Task: estimate the r2SCAN result for inyoite (CaB₃O₃(OH)₅·4H₂O).
Answer: G (polycrystalline average) 15.0 GPa, effective isotropic Young modulus Y 38.7 GPa, orientation-averaged Poisson's ratio 0.295, elastic stiffness c11 59.7 GPa, elastic stiffness c12 18.8 GPa and elastic stiffness c13 18.0 GPa

Measurements on EuO3Ti (Pm-3m) find a Young's modulus of 280 GPa (from the resonant ultrasound elastic moduli of Li et al.), a C11 of 307.2 GPa (cubic perovskite, single crystal, 288 K, resonant ultrasound spectroscopy) and a C12 of 107.1 GPa (at 288 K, by resonant ultrasound spectroscopy, on a single crystal).
Task: estimate the HSEsol result for EuO₃Ti (Pm-3m).
Answer: G (polycrystalline average) 128 GPa, effective isotropic Young modulus Y 319 GPa, orientation-averaged Poisson's ratio 0.246, elastic stiffness c11 390 GPa, elastic stiffness c12 119 GPa and elastic stiffness c13 119 GPa

When Eu3Fe5O12 (Ia-3d) is measured, the shear modulus is 74.5 GPa (garnet, 298 K, Hill average of single-crystal stiffnesses), the Young's modulus is 192.6 GPa (garnet, 298 K, Hill average of single-crystal stiffnesses), the Poisson's ratio is 0.293 (garnet, 298 K, Hill average of single-crystal stiffnesses), the C11 is 251 GPa (garnet) and the C12 is 107 GPa (ultrasonic velocities).
Q: What does RPBE give for Eu3Fe5O12 (Ia-3d)?
A: The G (polycrystalline average) is 54.4 GPa, the effective isotropic Young modulus Y is 141 GPa, the orientation-averaged Poisson's ratio is 0.298, the elastic stiffness c11 is 189 GPa, the elastic stiffness c12 is 80.2 GPa and the elastic stiffness c13 is 80.2 GPa.

When LiNbO3 (R3c) is measured, the shear modulus is 68 GPa, the Young's modulus is 170 GPa, the Poisson's ratio is 0.261 (trigonal, single crystal, 298 K, Hill average of single-crystal constants, adiabatic, ultrasonic pulse), the C11 is 203 GPa (trigonal, 298 K), the C12 is 53 GPa (single crystal, constant field) and the C13 is 75 GPa (trigonal, single crystal, 293 K, ultrasonic).
Q: What does LDA give for ferroelectric LiNbO₃ (R3c)?
A: The G (polycrystalline average) is 75.1 GPa, the effective isotropic Young modulus Y is 188 GPa, the orientation-averaged Poisson's ratio is 0.254, the elastic stiffness c11 is 219 GPa, the elastic stiffness c12 is 68.1 GPa and the elastic stiffness c13 is 80.3 GPa.

In experiments on CaO (Fm-3m), the shear modulus is 80.59 GPa (B1), the Young's modulus is 181 GPa (polycrystal, 273 K), the Poisson's ratio is 0.21 (isotropic average of measured elastic constants), the C11 is 223 GPa (NaCl type, single crystal, 298 K, adiabatic) and the C12 is 59 GPa (NaCl type, single crystal, 298 K).
Task: estimate the vdW-DF-cx result for rock-salt CaO (Fm-3m).
Answer: G (polycrystalline average) 80.8 GPa, effective isotropic Young modulus Y 196 GPa, orientation-averaged Poisson's ratio 0.214, elastic stiffness c11 232 GPa, elastic stiffness c12 55.5 GPa and elastic stiffness c13 55.5 GPa

Experimentally, Na2S (Fm-3m) has a C11 of 81.4 GPa (antifluorite) and a C12 of 33.4 GPa (antifluorite).
Q: What does optB88-vdW give for antifluorite Na₂S?
A: The G (polycrystalline average) is 18.8 GPa, the effective isotropic Young modulus Y is 46.6 GPa, the orientation-averaged Poisson's ratio is 0.241, the elastic stiffness c11 is 55.8 GPa, the elastic stiffness c12 is 17.1 GPa and the elastic stiffness c13 is 17.1 GPa.

When Fe4LaSb12 (Im-3) is measured, the shear modulus is 57 GPa (skutterudite, 298 K, 99% dense), the Young's modulus is 141 GPa (skutterudite, 298 K, 99% dense) and the Poisson's ratio is 0.23 (skutterudite, 298 K, 99% dense).
Task: estimate the vdW-DF3-opt2 result for filled skutterudite Fe₄LaSb₁₂.
Answer: G (polycrystalline average) 58.7 GPa, effective isotropic Young modulus Y 145 GPa, orientation-averaged Poisson's ratio 0.235, elastic stiffness c11 199 GPa, elastic stiffness c12 37.3 GPa and elastic stiffness c13 37.3 GPa

Measurements on Cl2Sr (Fm-3m) find a shear modulus of 14.69 GPa (fluorite, 300 K, Hill average from single-crystal constants, resonance), a Poisson's ratio of 0.328 (fluorite, 300 K, Hill average from single-crystal constants, resonance), a C11 of 68 GPa (fluorite, single crystal, 300 K, ultrasonic) and a C12 of 16.4 GPa.
Q: What does r2SCAN0 give for fluorite-type Cl₂Sr?
A: The G (polycrystalline average) is 15.5 GPa, the effective isotropic Young modulus Y is 41.1 GPa, the orientation-averaged Poisson's ratio is 0.322, the elastic stiffness c11 is 75.5 GPa, the elastic stiffness c12 is 19.9 GPa and the elastic stiffness c13 is 19.9 GPa.

Measurements on SZn (F-43m) find a shear modulus of 32.3 GPa (sphalerite, isotropic polycrystal average), a Young's modulus of 74.5 GPa (Cleartran grade), a Poisson's ratio of 0.29 (sphalerite, CVD material), a C11 of 108 GPa (cubic, single crystal, 298 K) and a C12 of 65.34 GPa (cubic, single crystal, 298 K).
Q: What does vdW-DF3-opt2 give for zinc-blende SZn?
A: The G (polycrystalline average) is 33.3 GPa, the effective isotropic Young modulus Y is 86.9 GPa, the orientation-averaged Poisson's ratio is 0.305, the elastic stiffness c11 is 101 GPa, the elastic stiffness c12 is 60.8 GPa and the elastic stiffness c13 is 60.8 GPa.

As measured, O3V2 (R-3c) has a shear modulus of 80.18 GPa (α-Al2O3 type (trigonal), single crystal, 273 K, Hill average, ultrasonic pulse), a Poisson's ratio of 0.294 (α-Al2O3 type (trigonal), single crystal, 298 K, Hill average, ultrasonic pulse), a C11 of 265 GPa (high-temperature metallic phase, 298 K), a C12 of 71 GPa (trigonal, single crystal, 293 K, ultrasonic) and a C13 of 148 GPa (trigonal, single crystal, 293 K, ultrasonic).
Q: What does revPBE+D3 give for corundum-type O₃V₂?
A: The G (polycrystalline average) is 98.7 GPa, the effective isotropic Young modulus Y is 256 GPa, the orientation-averaged Poisson's ratio is 0.299, the elastic stiffness c11 is 303 GPa, the elastic stiffness c12 is 132 GPa and the elastic stiffness c13 is 177 GPa.

Q: What does MS2 give for C15 Cr₂Zr (Fd-3m)?
A: The G (polycrystalline average) is 45.6 GPa, the effective isotropic Young modulus Y is 127 GPa, the orientation-averaged Poisson's ratio is 0.391, the elastic stiffness c11 is 241 GPa, the elastic stiffness c12 is 170 GPa and the elastic stiffness c13 is 170 GPa.

Task: estimate the r2SCAN+rVV10 result for delta′-LiAl3 (Pm-3m).
Answer: G (polycrystalline average) 50.5 GPa, effective isotropic Young modulus Y 122 GPa, orientation-averaged Poisson's ratio 0.211, elastic stiffness c11 148 GPa, elastic stiffness c12 32.1 GPa and elastic stiffness c13 32.1 GPa

Task: estimate the r2SCAN result for NaCl-type SYb.
Answer: G (polycrystalline average) 56.0 GPa, effective isotropic Young modulus Y 133 GPa, orientation-averaged Poisson's ratio 0.184, elastic stiffness c11 182 GPa, elastic stiffness c12 13.6 GPa and elastic stiffness c13 13.6 GPa

In the lab, Al2O4Zn (Fd-3m) shows a shear modulus of 95.1 GPa (gahnite, Voigt-Reuss-Hill average, Brillouin scattering), a Young's modulus of 242 GPa (spinel, ceramic, fully dense), a C11 of 295 GPa (spinel, single crystal, 298 K, Brillouin scattering) and a C12 of 163 GPa (spinel, single crystal, 298 K, Brillouin scattering).
Task: estimate the PBEsol result for Al₂O₄Zn spinel (Fd-3m).
Answer: G (polycrystalline average) 104 GPa, effective isotropic Young modulus Y 265 GPa, orientation-averaged Poisson's ratio 0.281, elastic stiffness c11 291 GPa, elastic stiffness c12 158 GPa and elastic stiffness c13 158 GPa

Measurements on B2Sc (P6/mmm) find a Young's modulus of 480 GPa (experiment quoted from Levchenko et al.).
Task: estimate the AM05 result for AlB2-type B₂Sc.
Answer: G (polycrystalline average) 206 GPa, effective isotropic Young modulus Y 461 GPa, orientation-averaged Poisson's ratio 0.118, elastic stiffness c11 519 GPa, elastic stiffness c12 50.3 GPa and elastic stiffness c13 74.1 GPa

Experiment gives B2Os (Pmmn) a Young's modulus of 410 GPa (polycrystal, nanoindentation).
Task: estimate the AM05 result for orthorhombic B₂Os.
Answer: G (polycrystalline average) 175 GPa, effective isotropic Young modulus Y 448 GPa, orientation-averaged Poisson's ratio 0.277, elastic stiffness c11 573 GPa, elastic stiffness c12 194 GPa and elastic stiffness c13 135 GPa

Measurements on Tc (P63/mmc) find a shear modulus of 123 GPa (hcp, polycrystal, 298 K), a Young's modulus of 322 GPa (hcp, polycrystal, 298 K) and a Poisson's ratio of 0.309 (hcp, polycrystal, 298 K).
Task: estimate the PBE0 result for hcp Tc.
Answer: G (polycrystalline average) 139 GPa, effective isotropic Young modulus Y 367 GPa, orientation-averaged Poisson's ratio 0.323, elastic stiffness c11 577 GPa, elastic stiffness c12 255 GPa and elastic stiffness c13 197 GPa

Q: What does revPBE+D3 give for V6O13 (C2/m)?
A: The G (polycrystalline average) is 65.9 GPa, the effective isotropic Young modulus Y is 175 GPa, the orientation-averaged Poisson's ratio is 0.328, the elastic stiffness c11 is 281 GPa, the elastic stiffness c12 is 164 GPa and the elastic stiffness c13 is 92.6 GPa.

Experimentally, Al2Gd (Fd-3m) has a C11 of 169.3 GPa (4 K, measured elastic constants), a C12 of 34.92 GPa (4 K, measured elastic constants) and a C44 of 64.61 GPa (4 K, measured elastic constants).
Task: estimate the r2SCAN result for cubic Laves phase Al₂Gd.
Answer: G (polycrystalline average) 68.8 GPa, elastic stiffness c11 178 GPa, elastic stiffness c12 34.0 GPa, elastic stiffness c13 34.0 GPa, elastic stiffness c33 178 GPa and elastic stiffness c44 66.7 GPa

Measurements on CaH2O2 (P-3m1) find a shear modulus of 21.2 GPa (single crystal, Brillouin scattering), a Young's modulus of 38 GPa, a Poisson's ratio of 0.23 (single crystal, Brillouin scattering), a C11 of 102 GPa (single crystal, Brillouin scattering), a C12 of 36.18 GPa (portlandite) and a C13 of 8.4 GPa (portlandite, single crystal, Brillouin spectroscopy).
Task: estimate the revTPSS result for CaH₂O₂ (P-3m1).
Answer: G (polycrystalline average) 19.0 GPa, effective isotropic Young modulus Y 46.8 GPa, orientation-averaged Poisson's ratio 0.231, elastic stiffness c11 99.2 GPa, elastic stiffness c12 30.8 GPa and elastic stiffness c13 5.7 GPa

When CMgO3 (R-3c) is measured, the shear modulus is 68 GPa (Voigt-Reuss-Hill average of ultrasonic constants), the Young's modulus is 169.7 GPa (magnesite), the Poisson's ratio is 0.247 (magnesite), the C11 is 259 GPa (magnesite, 298 K), the C12 is 75.6 GPa (magnesite, 298 K) and the C13 is 58.8 GPa (magnesite, 298 K).
Q: What does RPBE give for magnesite (CMgO₃)?
A: The G (polycrystalline average) is 55.7 GPa, the effective isotropic Young modulus Y is 139 GPa, the orientation-averaged Poisson's ratio is 0.247, the elastic stiffness c11 is 213 GPa, the elastic stiffness c12 is 64.1 GPa and the elastic stiffness c13 is 42.9 GPa.

Experiment gives BFe (Pnma) a Young's modulus of 600 GPa (orthorhombic) and a Poisson's ratio of 0.15.
Task: estimate the HSE06 result for β-BFe (Pnma).
Answer: G (polycrystalline average) 134 GPa, effective isotropic Young modulus Y 318 GPa, orientation-averaged Poisson's ratio 0.182, elastic stiffness c11 294 GPa, elastic stiffness c12 63.0 GPa and elastic stiffness c13 89.3 GPa

Experimentally, Cr (Im-3m) has a shear modulus of 115.4 GPa, a Young's modulus of 289 GPa (293 K), a Poisson's ratio of 0.21 (bcc), a C11 of 350 GPa (single crystal, 293 K) and a C12 of 67 GPa (bcc).
Q: What does r2SCAN+rVV10 give for alpha-Cr?
A: The G (polycrystalline average) is 127 GPa, the effective isotropic Young modulus Y is 276 GPa, the orientation-averaged Poisson's ratio is 0.0914, the elastic stiffness c11 is 320 GPa, the elastic stiffness c12 is 9.3 GPa and the elastic stiffness c13 is 9.3 GPa.

Experiment gives Si3Ti5 (P63/mcm) a shear modulus of 96 GPa (single crystal, Hill average of elastic constants measured by resonance), a Young's modulus of 225 GPa (Mn5Si3 type), a Poisson's ratio of 0.22 (hexagonal D88 (Mn5Si3 type), single crystal, derived from measured single-crystal elastic constants), a C11 of 285 GPa (hexagonal Si3Ti5, 298 K), a C12 of 106 GPa (single crystal, rectangular parallelepiped resonance) and a C13 of 53 GPa.
Task: estimate the PBE0 result for hexagonal Si₃Ti₅.
Answer: G (polycrystalline average) 111 GPa, effective isotropic Young modulus Y 270 GPa, orientation-averaged Poisson's ratio 0.217, elastic stiffness c11 319 GPa, elastic stiffness c12 129 GPa and elastic stiffness c13 56.0 GPa